formula  space group  system  method  volume [Å³/atom]  observed
ordered Si₀.₅Ge₀.₅C  P3m1, no. 156  P = 2 GPa  MS0  11.0  -
Rb₂GeBr₂I₂  I4/mmm, no. 139  -2% equibiaxial strain in (001)  PBEsol  36.9  -
Co₃Si₂  R-3m, no. 166  -  MACE-MPA-0 (machine-learned potential)  12.0  -
CsCl-type MgLa  -  -  BLYP  32.4  volume = 31.17 Å³/atom (diffraction)
PtCu₅  C2/m, no. 12  -  SevenNet-0 (machine-learned potential)  12.6  -
Ru₂NiAl  P4/mmm, no. 123  -  LDA  12.2  -
YTiTa₂O₈  P2, no. 3  -  PBEsol  11.9  -
pyrochlore Y₂Mo₂O₇  -  -0.8% [001] uniaxial strain  PBEsol  12.0  unstrained Y2Mo2O7 (Fd-3m): volume = 12.17 Å³/atom (diffraction)
Hf2TaW6  C2/m  -  PET-OMat-S (machine-learned potential)  17.3  -
Mn₂Hf₃Si₄  C2/m, no. 12  +1.5% equibiaxial strain in (001)  r²SCAN  15.4  -
Sr₃Y₂Cu₂O₅Se₂  I4/mmm, no. 139  -  SevenNet-l3i5 (machine-learned potential)  18.2  -
Ca₂MgNi₄Ga₃  P-4m2, no. 115  -  r²SCAN  16.9  -
Sc₅P₄S  I4/mmm, no. 139  P = 3 GPa  r²SCAN+rVV10  17.9  -
CoAsS3  C2/m  -  LDA  17.0  -
Ca₃La₆BC₂Ga₃  C2/m, no. 12  -  r²SCAN  27.2  -
Hf₉Ni₁₁  I4/m, no. 87  -  r²SCAN  15.4  -